1. rock-salt titanium(III) nitride, on the r2SCAN structure: RPA K_0 284 GPa; vs experiment: bulk modulus = 292 GPa
2. rock-salt yttrium monosulphide (space group Fm-3m): vdW-DF-cx elastic stiffness constant C33 261 GPa, elastic stiffness constant C44 22.9 GPa, elastic stiffness constant C66 22.9 GPa; vs experiment: C44 = 30 GPa
3. Tl3AsS4 (space group Pnma): OFR2 computed VBM–CBM gap 1.52 eV; vs experiment: band gap = 1.8 eV
4. T′-Nd2CuO4 (space group I4/mmm): RPBE (remark: 4f moments left out) magnetization M 0.00 μB per atom
5. uvarovite (Ca3Cr2Si3O12): HSE06+D3 (remark: in its own antiferromagnetic order) magnetization M 0.00 μB per atom
6. barium magnesium tetrafluoride (space group Cmc21): HSE06+D3 static relative permittivity 10.6; vs experiment: BaMgF4 (Cmc21): static permittivity = 10 (film)
7. cubic barium zirconium oxide: PBEsol highest Γ-point phonon frequency including LO-TO splitting 691 cm-1
8. Heusler Ni2TiGa (space group Fm-3m): r2SCAN-L enthalpy of formation -0.51 eV atom⁻¹; vs experiment: formation enthalpy = -170 kJ/mol (298 K, direct reaction calorimetry)
9. gamma-tritin tetranitride: AM05 lattice parameter a 9.035 Å; vs experiment: a = 9.037 Å (γ, spinel)
10. chalcopyrite copper thiogallate: BLYP highest Γ-point phonon frequency including LO-TO splitting 340 cm-1
11. α-zirconium monosilicide (space group Pnma): r2SCAN+D4 average volume per atom 17.6 Å³/atom; vs experiment: volume = 17.41 Å³/atom (diffraction)
12. CaMg2Bi2 intermetallic (space group P-3m1): PBE+D3 enthalpy of formation -0.56 eV atom⁻¹
13. cubic double perovskite barium zinc tungstate: PBE computed VBM–CBM gap 3.06 eV
14. smithsonite (zinc(II) carbonate) (space group R-3c): r2SCAN+D4, Reuss's bound, as under hydrostatic pressure K_0 134 GPa; vs experiment: bulk modulus = 124 GPa
15. Ba3Gd2P4S16 (space group Pbcn): PBEsol enthalpy of formation -1.23 eV atom⁻¹
16. strontium digermanide (space group P-3m1): OFR2 lattice parameter a 4.088 Å, lattice parameter c 5.121 Å; vs experiment: a = 4.104, c = 5.165 Å (experimental value quoted from Evers et al.)
17. Ruddlesden-Popper Ba2ZrS4, on the r2SCAN+rVV10 structure: QSGW computed VBM–CBM gap 2.04 eV
18. RbSn2Br5 (space group I4/mcm), on the r2SCAN+rVV10 structure: QSGW computed lowest direct bandgap 4.88 eV; vs experiment: optical gap = 3.08 eV (powder, 295 K, diffuse reflectance)
19. Tm2ZnS4 (space group Pnma): r2SCANh lattice parameter a 13.296 Å, cell parameter along the b axis 7.739 Å, lattice parameter c 6.255 Å; vs experiment: a = 13.308, b = 7.769, c = 6.285 Å (diffraction, on the paper's own axes)
20. HgIn2Se4 (space group I-4): PBE+D3 enthalpy of formation -0.43 eV atom⁻¹
21. ScAu2 intermetallic (space group I4/mmm): RPBE average volume per atom 19.3 Å³/atom
22. wolframite-type manganese(II) molybdate: B3LYP enthalpy of formation -2.17 eV atom⁻¹; vs experiment: MnMoO4 (C2/m): formation enthalpy = -284.8 kcal/mol (298 K, solution calorimetry)
23. hexagonal cadmium(II) selenide: RPBE (remark: the highest polar mode's) TO phonon wavenumber at the Brillouin zone centre 146 cm-1; vs experiment: zone-centre TO phonon = 166 cm⁻¹ (wurtzite, single crystal, A1)
24. C15 GdFe2: LAK enthalpy of formation 0.04 eV atom⁻¹; vs experiment: formation enthalpy = -34.79 kJ/mol (298 K, solution calorimetry in molten Al)